DFT results

Ga4C3 [R-3m] / AM05 / average volume per atom: 12 Å^3/atom
GeSiCSn [P3m1] / DFT-LDA / average volume per atom: 18 Å^3/atom
Cd3SeTe2 [C222], (100)-plane biaxial strain: -1.5% / MACE-MPA-0 (machine-learned potential) / average volume per atom: 30 Å^3/atom
WTi3Si4 [Pm], [100] axis strained uniaxially by -0.5% / PET-OMat-S (machine-learned potential) / average volume per atom: 15 Å^3/atom
MnFeAs [P-62m], (10-10)-plane biaxial strain: -0.75% / GGA-PBE / average volume per atom: 13 Å^3/atom [measured: unstrained MnFeAs (P-62m): volume = 13.38 Å³/atom (diffraction)]
zincblende zinc telluride, external pressure of 2 GPa / GGA-PBE / average volume per atom: 28 Å^3/atom [measured: ZnTe (F-43m) at ambient pressure: volume = 28.08 Å³/atom (diffraction)]
MgZnSn2O6 [R3], (0001)-plane biaxial strain: +1.2% / PBE+D3(BJ) / average volume per atom: 12 Å^3/atom
SnPbSe2 [R-3m], (10-10)-plane biaxial strain: -3.6% / GGA-PBE / average volume per atom: 28 Å^3/atom
CaLaTi2O6 [Fm-3m] / r²SCAN / average volume per atom: 12 Å^3/atom
Cd5SeTe4 [I4/mmm], at 3 GPa / DFT-LDA / average volume per atom: 25 Å^3/atom
MgZn2O3 [P3m1], (0001)-plane biaxial strain: +1.5% / rigid-ion Morse (force field) / average volume per atom: 12 Å^3/atom
Ag5CuGaSn [Pmm2], at 5 GPa / PET-OMat-S (machine-learned potential) / average volume per atom: 17 Å^3/atom
K4Pd3AuPb4 [C222] / SevenNet-0 (machine-learned potential) / average volume per atom: 27 Å^3/atom
SnReS2Se2 [P3m1], (0001)-plane biaxial strain: -1% / r²SCAN+D3(BJ) / average volume per atom: 21 Å^3/atom
CdZnTe2 [P3m1] / GGA-PBEsol / average volume per atom: 31 Å^3/atom
Ba2ZrSnO6 [P4/mmm], (110)-plane biaxial strain: -1.2% / rigid-ion Morse (force field) / average volume per atom: 14 Å^3/atom
Ta2W2CN3 [Imm2], [100] axis strained uniaxially by +1.2% / GGA-PBEsol / average volume per atom: 11 Å^3/atom
HfTi2VO8 [P2], -0.8% biaxial strain in the (010) plane / MACE-MPA-0 (machine-learned potential) / average volume per atom: 11 Å^3/atom
ErFe2RhGe2 [Cmmm] / GGA-PBE / average volume per atom: 16 Å^3/atom
Ga3O4 [Fd-3m], [001] axis strained uniaxially by +1.6% / GGA-PBE / average volume per atom: 11 Å^3/atom
Mo4S4SeTe3 [Pm] / PBE+D3(BJ) / average volume per atom: 21 Å^3/atom
Fe3Co2Ni2 [Cm], (010)-plane biaxial strain: +4.5% / EAM (force field) / average volume per atom: 12 Å^3/atom
M'-type yttrium tantalate, initial space group Pc / GGA-PBEsol / average volume per atom: 12 Å^3/atom [measured: volume = 12.21 Å³/atom (diffraction)]
CuTlF4 [Cmmm], external pressure of 1 GPa / CHGNet 0.3.0 (machine-learned potential) (remark: doubtful: it relaxed to a cell whose proportions differ from the given one's by over 8%) / average volume per atom: 15 Å^3/atom